At the HSE06@PBE level, monoclinic WMoO4 in Cm, no. 8 (under an applied pressure of 1 GPa) shows a theoretical band gap of 1.59 eV. At the DFT (LDA) level, cubic CrRh2O4 in Fd-3m, no. 227 (remark: doubtful) shows a theoretical band gap of 0.00 eV. At the DFT-r2SCAN level, MoSTe in Cm (+4.5% uniaxial strain along [001], other dimensions held) shows a theoretical band gap of 0.54 eV. At the MACE-MPA-0 (machine-learned potential) level, Al2NP in P3m1 shows an average volume per atom of 15.2 Å³/atom. According to DFT-r2SCAN, monoclinic Mn2PI in Cm, no. 8 (-3% [100] uniaxial strain) (remark: doubtful) has a conduction-band effective mass of 0.68 mₑ. At the DFT-PBEsol level, orthorhombic Cd3Zn3S5Se in Pmm2, no. 25 (under an applied pressure of 12 GPa) shows a longest Se bond length in the first coordination shell of 2.582 Å and a ΔV/V_0 of -10.23 %. At the DFT (LDA) level, NiFe in Pm-3m shows a net spin moment of 1.71 μB/atom. When NiFe (alloy, Fm-3m) is measured, the saturation moment per atom is 1.64 μB (magnetic induction). According to DFT-PBEsol, Ba2MnFeO6 in P4/mmm (+3% biaxial strain in the (001) plane) has an average volume per atom of 12.2 Å³/atom. At the SevenNet-l3i5 (machine-learned potential) level, tetragonal Ca2BiNbO6 in P4/mmm, no. 123 (remark: without LO-TO splitting) shows a highest phonon wavenumber at q = 0 (without LO–TO splitting) of 678 cm-1. At the DFT-PBEsol level, V2O2S in I41md shows a net spin moment of 0.44 μB/atom. According to PBE+D3(BJ), trigonal MoSSe in P-3m1, no. 164 (+3% [0001] uniaxial strain) has an a-axis length of 3.208 Å, a unit cell dimension c of 12.78 Å, a density ρ of 6.032 g cm⁻³, a ⟨d_NN⟩ of 2.446 Å, a minimum first-shell coordination distance d_min of Mo of 2.406 Å and a longest Mo bond length in the first coordination shell of 2.525 Å. According to DFT-PBE, orthorhombic Pt3Cd3In2 in Pmm2, no. 25 has an average volume per atom of 18.9 Å³/atom. According to PET-MAD-S 1.6 (machine-learned potential), hexagonal AgAl4 in P-6m2, no. 187 (-1% biaxial strain parallel to (11-20)) has an average volume per atom of 16.1 Å³/atom. At the SCAN level, tetragonal MgCdO2 in P4/mmm, no. 123 shows a theoretical min. direct gap of 2.398 eV. According to PBEsol+SOC, rock-salt SrTe (+1.6% biaxial strain parallel to (001), zero out-of-plane strain) (remark: doubtful) has a conduction-band effective mass of 0.35 mₑ. According to PET-MAD-S 1.6 (machine-learned potential), tetragonal Y2PCl3 in P4/mmm, no. 123 (+1% [110] uniaxial strain) has a ΔE vs. the undeformed cell of 0.760 meV atom⁻¹ and a longitudinal stress in uniaxial tension (+) or compression (−) of 0.890 GPa. At the SevenNet-l3i5 (machine-learned potential) level, antifluorite Na2Te shows a total energy with respect to the P63/mmc structure of -67.98 meV atom⁻¹. According to DFT-PBEsol, orthorhombic Si7C4Ge3 in Imm2, no. 44 (+3% biaxial strain parallel to (001)) has an average volume per atom of 14.6 Å³/atom. At the DFT-PBE level, CaRuO2Se in P4/mmm (remark: doubtful) shows a near-E_F spin polarization of 17.31 % and a largest atomic spin magnetic moment of 0.382 μ_B. According to WC, wurtzite CdTe in P63mc (-0.8% biaxial strain in the (0001) plane) has a ΔE vs. the undeformed cell of 1.042 meV atom⁻¹ and an average in-plane stress (tensile positive) of -0.573 GPa. According to DFT-PBEsol, tetragonal ScPb2SbO6 in P4/mmm, no. 123 (-1% [110] uniaxial strain) has a mean transverse normal strain of 0.248 %. At the DFT-PBEsol level, monoclinic Sc2Ti2O7 in C2/m, no. 12 (+0.75% [100] uniaxial strain) shows a static dielectric constant ε_0 of 15.9. At the WC level, orthorhombic Ba2ZrTiO6 in Pmm2, no. 25 (+1% biaxial strain parallel to (001)) shows a theoretical band gap of 2.27 eV. In the lab, unstrained Ba2ZrTiO6 (alloy, Pm-3m) shows a band gap of 3.3 eV (diffuse reflectance). According to DFT-PBEsol, cubic LaAlO3 in Pm-3m has a density ρ of 6.599 g cm⁻³, a ⟨d_NN⟩ of 2.044 Å, an a-axis length of 3.776 Å and an average distance from the Al site to its 6 nearest neighbors of 1.888 Å. In the lab, it shows a = 3.791 Å (cubic perovskite). In the lab, LaAlO3 (rhombohedral perovskite, R-3c) shows a density of 6.51 g/cm³. At the DFT-r2SCAN level, orthorhombic CaSrTi2O6 in Pmm2, no. 25 (-0.5% biaxial strain parallel to (001)) (remark: doubtful) shows a directional harmonic mean hole mass ⟨1/m_h*⟩⁻¹ of 1.271 mₑ. According to PBE+U, tetragonal GdRu4In2Sn4 in I-42m, no. 121 has a net spin moment of 0.00 μB/atom. According to DFT-HSE06, a sheet of WS2 (-1.5% biaxial strain in its plane) has a theoretical band gap of 2.56 eV. According to SevenNet-0 (machine-learned potential), trigonal Na2As2SnS6 in P-3, no. 147 has a bulk elastic modulus of 21 GPa. At the DFT-r2SCAN level, trigonal CsW3Cl9 in P-3, no. 147 shows an average volume per atom of 26.7 Å³/atom. According to DFT (LDA), W3Nb5 in Cmm2 has a density of states within about 0.2 eV of the Fermi energy of 0.900 states/eV per atom. According to DFT-PBEsol, a 2D sheet of MnBi2Te4 (ε_biax = +1% in plane) has a largest atomic spin magnetic moment of 4.362 μ_B. According to DFT (LDA), monoclinic Co3PdSi8 in C2/m, no. 12 (remark: doubtful: it includes the strain energy of another functional's geometry) has a formation energy of -0.55 eV/atom.